PBE predicts that a (001) thin film of MgS (roughly 10 Å in thickness, outermost Mg sites occupied by Cd) has a mean NN distance of 2.616 Å, a geometric thickness (center to center of the outermost atoms) of 8.194 Å and a nearest-neighbour distance from a substitution site to the rest of the slab of 2.616 Å.
HSE06@PBE predicts that an ultrathin sheet of rhombohedral Bi2Te2Se (R-3m) (1-layer) has an ionisation energy of 5.66 eV.
PBE predicts that a neutral vacancy on the In sublattice (site 1 of 2) in trigonal InAlP2 (P3m1) (cell size N_atoms = 32) (remark: doubtful: the moment doesn't fit the electron count, so bands are partly filled on this k-mesh) has a calculated largest energy gap near the Fermi level of 1.129 eV and a calculated gap between the highest occupied and lowest unoccupied levels of 0.000 eV. As measured, Al0.5In0.5P (alloy, F-43m) has a smallest direct gap of 2.69 eV (film, 5 K).
PET-OMAD-S (machine-learned potential) predicts that hexagonal ZrTaN2 (P-6m2) has an E_f of -1.65 eV per atom.
GFN1-xTB (tight binding) predicts that monoclinic Sn2Si3Ge5 (C2) has a bulk modulus B0 of 74 GPa.
PBEsol predicts that a neutral W-on-Nb antisite in NbW2Si6 (C222) (36-atom cell) has an electronic density of states near the Fermi level (within about 0.4 eV) of 0.213 states/eV per atom.
MACE-MPA-0 (machine-learned potential) gives an Ag-on-Mn substitution in NiAs-type MnSe (sublattice concentration 1/18) a substitutional energy of 0.20 eV.
PBE gives trigonal TaWMo (P3m1) a lattice parameter along the a axis of 4.537 Å, a lattice parameter c of 2.796 Å, a theoretical density of 15.35 g cm⁻³, a mean NN distance of 2.769 Å and an average bond length from W to its 8 closest atoms of 2.785 Å.